Within PBE+D3(BJ), ordered In₀.₂₅Ga₀.₇₅Te in P3m1, No. 156 is found to have an E_form of -0.28 eV per atom. ordered Hg₀.₅Zn₀.₅Se in P-4m2, No. 115 was studied in rev-vdW-DF2, where its E_form equals -0.39 eV per atom. ZrTiV₂N₄ in P2/m, No. 10 was studied in r2SCAN meta-GGA (remark: doubtful), where its E_form equals -1.53 eV per atom. Hf2Zr2Cr3Fe5 in P63/mmc was studied in DFT (PBE), where its E_form equals -0.21 eV per atom. Within SevenNet-0+D3(BJ) (machine-learned potential), ordered Si₀.₅Ge₀.₅O₂ in P6₃mc, No. 186 is found to have an E_form of -2.17 eV per atom. Within SCAN, PbAl₂ZrO₆ in P4/mmm, No. 123 is found to have an E_form of -2.87 eV per atom. Within DFT (PBEsol), IrCo₃Si₄ in R3, No. 146 is found to have an E_form of -0.70 eV per atom. Nb₃Si₅C₄Ge₄ in Pm, No. 6 was studied in DFT (PBEsol), where its E_form equals 0.08 eV per atom. Within PBE+D3, a sheet of SnCuO2 (remark: doubtful: it includes the strain energy of another functional's geometry) is found to have an E_form of -0.71 eV per atom. CaPbRu₂O₆ in I-42m, No. 121 was studied in MACE-MPA-0 (machine-learned potential), where its E_form equals -1.48 eV per atom. Within DFT-LDA, GaB7N7P in Imm2 is found to have an E_form of -0.43 eV per atom. Within r2SCAN+D3(BJ)-ATM, CuSbCl₄ in C2/m, No. 12 is found to have an E_form of -0.78 eV per atom. Within DFT-LDA, MnPtNi₂ in R-3m, No. 166 (remark: not the ground state; doubtful: it includes the strain energy of another functional's geometry) is found to have an E_form of 0.11 eV per atom. SnSi7C8 in P3m1 was studied in DFT (PBE), where its E_form equals -0.06 eV per atom. Within DFT-LDA, Cs₂ScInBr₆ in Fm-3m, No. 225 (remark: doubtful: it includes the strain energy of another functional's geometry) is found to have an E_form of -1.91 eV per atom. AlBC in P-6m2 was studied in r2SCAN meta-GGA, where its E_form equals 0.18 eV per atom. Within DFT (PBE), rock-salt lead sulphide is found to have an E_form of -0.54 eV per atom. Measurements on PbS (Fm-3m) find a formation enthalpy of -100.4 kJ/mol (298 K). Sr₂ZrRuO₆ in P4/mmm, No. 123 (P4mm starting geometry) was studied in MACE-MPA-0 (machine-learned potential), where its E_form equals -2.62 eV per atom. ZrSi3C2Ge2 in P3m1 was studied in WC (remark: doubtful: it includes the strain energy of another functional's geometry), where its E_form equals 0.11 eV per atom. Within r2SCAN+rVV10, KBiZr₂O₆ in I-42m, No. 121 is found to have an E_form of -2.84 eV per atom. Sn₃PbSeS₃ in Imma, No. 74 was studied in rVV10 (remark: doubtful: it includes the strain energy of another functional's geometry), where its E_form equals -0.57 eV per atom. MoB2 in P63/mmc was studied in DFT (PBEsol) (remark: doubtful: it includes the strain energy of another functional's geometry), where its E_form equals -0.37 eV per atom. Measurements on MoB2 (hexagonal, P6/mmm) find a formation enthalpy of -96.3 kJ/mol (298 K). BiSbSe₄ in Cmmm, No. 65 was studied in DFT (PBEsol), where its E_form equals 0.04 eV per atom. Within DFT (PBE), Sr₂CaMoO₆ in Fm-3m, No. 225 (remark: doubtful: it includes the strain energy of another functional's geometry) is found to have an E_form of -2.60 eV per atom. Within LAK, ordered Si₀.₂₅Ge₀.₇₅S₂ in C2, No. 5 (remark: doubtful: it includes the strain energy of another functional's geometry) is found to have an E_form of -0.47 eV per atom. Within PBE+D3(BJ), 2H epsilon-gallium(II) selenide is found to have an E_form of -0.56 eV per atom. In the lab, GaSe (P-6m2) shows a formation enthalpy of -159 kJ/mol (298 K). Within PET-OMat-S (machine-learned potential), NiZn3 in Pm-3m is found to have an E_form of -0.16 eV per atom. Within r2SCAN meta-GGA, WC₂SiO₈ in Pm, No. 6 is found to have an E_form of -1.24 eV per atom. In₄Al₂N₃Sb₃ in Cm, No. 8 was studied in SevenNet-l3i5 (machine-learned potential), where its E_form equals 0.00 eV per atom. HfTiO4 in P-4m2 was studied in r2SCAN meta-GGA (remark: doubtful: it includes the strain energy of another functional's geometry), where its E_form equals -3.50 eV per atom. In experiments on HfTiO4 (orthorhombic alpha-PbO2 type, disordered, Pbcn), the formation enthalpy is -2034 kJ/mol (powder, 298 K, oxide-melt solution calorimetry with tabulated oxide enthalpies). Within DFT (PBE), In₂GaAlO₆ in R3, No. 146 is found to have an E_form of -1.94 eV per atom. AgSe in Cccm, No. 66 was studied in PET-OMAD-S (machine-learned potential), where its E_form equals 0.03 eV per atom.